formula & space group & case & theory & remark & result & experiment \\
\hline
olivine lithium ferrophosphate & - & +1% uniaxial strain along [100] & BLYP & not the ground state & largest spin moment on one atom 3.609 μB & unstrained LiFePO4 (olivine, Pnma): ordered moment 3.93 μB (single crystal, for Fe, 10 K, single-crystal neutron diffraction) \\
VScI$_{6}$ & P$\bar{3}$1m & - & HSE06 & - & largest spin moment on one atom 2.100 μB & - \\
NbAlPb$_{2}$O$_{6}$ & P4/mmm & +1.5% biaxial strain in the (001) plane & LDA & doubtful & energy relative to the unstrained cell 5.855 meV/atom & - \\
GeF$_{2}$ (germanium difluoride) & Pnma & - & MACE-MPA-0 (machine-learned potential) & - & volume 18.3 Å³/atom & GeF2 (P212121): volume 16.73 Å³/atom (diffraction) \\